With mBJ, we obtain for rhombohedral gallium monophosphide in R-3m (-2.4% biaxial strain in (10-10), no Poisson relaxation) a reciprocal of the direction-averaged inverse hole effective mass of 0.323 m_e. When unstrained GaP (F-43m) is measured, the hole mass is 0.5 m_e (mean value).

Calculations on 10H-carborundum in P3m1 with SevenNet-0 (machine-learned potential) yield a V/N of 10.5 Å³/atom. When SiC (P3m1) is measured, the volume is 10.34 Å³/atom (diffraction).

With SevenNet-0 (machine-learned potential), we obtain for alpha-quartz silicon(IV) oxide an energy per atom referenced to the C2221 structure of 5.44 meV/atom.

With PBE+U, we obtain for tetragonal VAgF6 in P4_2nm a formation energy of -2.49 eV/atom.

With r2SCAN, we obtain for tetragonal ordered Sn0.5Ge0.5N in I-42d (P = 16 GPa) a change in cell volume of -11.61 %.

Calculations on rutile niobium(IV) oxide with LDA yield a mass per unit volume of 6.043 g/cm³, a mean nearest-neighbor separation of 1.999 Å, a unit-cell parameter a of 4.888 Å, a c-axis lattice parameter of 2.873 Å and a mean Nb-site bond distance (CN = 6) of 2.031 Å. Experimentally, NbO2 (P42/mnm) has a density of 5.9 g/cm³ (rutile type) and a = 4.846, c = 3.031 Å (rutile, high-temperature form).

Calculations on rhombohedral Zn2AsBr in R3m with PET-OMat-S (machine-learned potential) (remark: doubtful: it relaxed to a cell whose proportions differ from the given one's by over 8%) yield a formation energy of -0.42 eV/atom.

Calculations on rhombohedral WLi8O6 in R-3 ((0001)-plane biaxial strain: +1.5%) with PBEsol (remark: doubtful) yield a N(E) within ~0.4 eV of EF of 0.455 states/eV per atom.